Simulation summary

| Crystal | Symmetry | System | Theory | Remark | Result | experiment |
|---|---|---|---|---|---|---|
| MoCo2Al | P4/mmm | - | PET-OMat-S (machine-learned potential) | - | elastic stiffness constant C44 160.6 GPa; isotropic Poisson ratio (VRH) 0.255; polycrystalline P-wave velocity 6.719 km s⁻¹; polycrystalline shear wave velocity 3.855 km s⁻¹; Debye temperature from elastic constants 553.2 K | - |
| Ba6S5Te | C2/m | neutral Ba vacancy (site 2 of 2), 36-atom cell | r2SCAN meta-GGA | - | average outward displacement of the defect's nearest neighbors 0.147 angstrom; displacement d_max of the most displaced host atom 0.338 angstrom | - |
| CaGe2O5 | P-1 | As substituting for O (site 1 of 5), 1 in 20 | DFT (PBEsol) | - | net spin magnetization integrated over the cell 1 μB; largest atomic spin magnetic moment 0.303 μB | - |
| Bi2InSbSTe5 | Pm | - | mBEEF | doubtful: it includes the strain energy of another functional's geometry | energy relative to the composition-weighted average of Bi2Sb2STe5 and Bi2In2STe5 in their P2/m forms -9.937 meV/atom | - |
| ZrTe2 | C2/m | (010)-oriented surface, slab thickness = 7.7 Å | r2SCAN+SOC | - | average DOS within approximately ±0.2 eV of the Fermi level 0.547 states/eV per atom | - |
| TiWP2 | P-3m1 | (10-10)-oriented surface, slab thickness = 11.0 Å | r2SCAN meta-GGA | - | mean nearest-neighbour distance 2.433 angstrom; slab thickness between the outermost nuclei 10.47 angstrom; minimum interatomic distance 2.343 angstrom | - |
| Sc6PtSe2 | P-62m | (10-10) surface, 6.5 Å film | MS-B86bl | - | calculated electronic band gap 0.00 eV | - |
| CsRbSb2S4 | C2 | (100) surface, 19.7 Å film | vdW-DF-C09 | - | EA 2.52 eV | - |
| Zr5Al | P-62m | - | HSE06 hybrid DFT | doubtful: it includes the strain energy of another functional's geometry | E_form -0.15 eV per atom | - |
| Y4GaAsS2 | P2/m | Cl-on-S substitution (site 2 of 2), 1 out of 8 | MACE-MPA-0 (machine-learned potential) | - | substitution energy 1.04 eV | - |
| PH4I | P4/nmm | - | r2SCAN+D4 | doubtful: it includes the strain energy of another functional's geometry | E_form -0.21 eV per atom | formation enthalpy = -70 kJ/mol (298 K, relative to white phosphorus) |
| ordered Sb2S0.5Se0.5Te2 | R3m | - | HSE06+D3(BJ) | - | calculated largest gap near EF 0.249 eV; calculated E_LUMO − E_HOMO 0.249 eV | - |
| Ta3Si2 | P4/mbm | Ni-on-Si substitution, 1 out of 12 | DFT (PBEsol) | - | average DOS within approximately ±0.4 eV of the Fermi level 0.439 states/eV per atom | - |
| NbW2Mo5 | I4/mmm | neutral Mo vacancy (next to 2 Mo, 2 Nb and 4 W), 32-atom cell, from the pure elements | DFT (PBEsol) | - | formation energy 3.57 eV | - |
| ordered Sr0.5Ca0.5O2 | C2/m | (010)-oriented surface, slab thickness = 4.7 Å | r2SCAN meta-GGA | - | ionisation energy 3.90 eV | - |
| Ti3Ga2N | P4132 | (001)-oriented surface, slab thickness = 10.2 Å | HSE06 hybrid DFT | doubtful: it includes the strain energy of another functional's geometry | surface energy per unit area 2.19 J m⁻² | - |
| ordered InP0.375As0.625 | R3m | neutral In vacancy (site 3 of 8), 48-atom supercell, elemental reference states | AM05 | doubtful: it includes the strain energy of another functional's geometry | formation energy 4.23 eV | - |
| Mg4AuCu | I422 | neutral Au-on-Mg antisite, 48-atom cell, from the pure elements | optB88-vdW | doubtful: it includes the strain energy of another functional's geometry | formation energy -0.32 eV | - |
| hexagonal GaS | - | Si-on-S substitution, 1 out of 16 | HSE06+D3(BJ) | - | calculated E_LUMO − E_HOMO 0.872 eV | - |
| CsCl-type ThSe | - | - | r2SCAN+SOC | - | E_form -1.56 eV per atom | - |
| Pd3AuSn6 | R-3m | (11-20)-oriented surface, slab thickness = 4.4 Å | PET-OMAD-S (machine-learned potential) | - | surface energy per unit area 0.75 J m⁻² | - |
| L12 TaRh3 | Pm-3m | - | DFT (PBEsol) | - | lattice parameter along the a axis 3.846 angstrom | a = 3.86 Å |
| Cd2Zn6S5Se3 | P3m1 | neutral Zn interstitial, 48-atom cell, from the pure elements | r2SCAN meta-GGA | doubtful: the cells may differ in a second way, such as a distortion that only some of them made, so their differences needn't come from the stated change | formation energy 2.99 eV | - |
| CaPtH4 | - | (001) thin film, slab thickness of about 10 Å, surface indexed in the ordered cell | HSE12 | - | calculated smallest direct gap 2.776 eV | - |
| Y3ScO6 | R-3 | S-on-O substitution (site 1 of 2), doped with 8.33% sulfur | HSE06 hybrid DFT | - | calculated largest gap near EF 5.178 eV; calculated E_LUMO − E_HOMO 5.178 eV | - |
| MoNiAu2 | P4mm | neutral Mo vacancy, cell size N_atoms = 32 | r2SCAN meta-GGA | - | average DOS within approximately ±0.4 eV of the Fermi level 0.691 states/eV per atom | - |
| SrScSb | P4/nmm | Hf-on-Sc substitution, 1 out of 8 | HSE06 hybrid DFT | - | substitution energy 0.86 eV | - |
| TiAu3Zn2 | P4/mmm | - | DFT (PBEsol) | - | E_form -0.32 eV per atom | - |
| Nb2Sn | I4/mmm | - | HSE06 hybrid DFT | - | average DOS within approximately ±0.4 eV of the Fermi level 0.361 states/eV per atom | - |
| LaZrTe3 | C2/m | neutral Te vacancy (3-fold site), 30-atom supercell, elemental reference states | r2SCAN+SOC | doubtful: it includes the strain energy of another functional's geometry | formation energy 3.67 eV | - |
| In5GeS4 | I4/m | - | r2SCAN meta-GGA | - | lattice parameter along the a axis 8.943 angstrom; cell parameter along the c axis 5.605 angstrom; mass density 5.741 g cm⁻³; mean nearest-neighbour distance 2.724 angstrom; average distance d_avg from S to the 6 nearest atoms 2.829 angstrom | - |
| Cs2CrF6 | - | (110) thin film, thickness ≈ 13 Å, Br substituted for the outermost F | DFT (PBEsol) | - | electron work function 5.93 eV | - |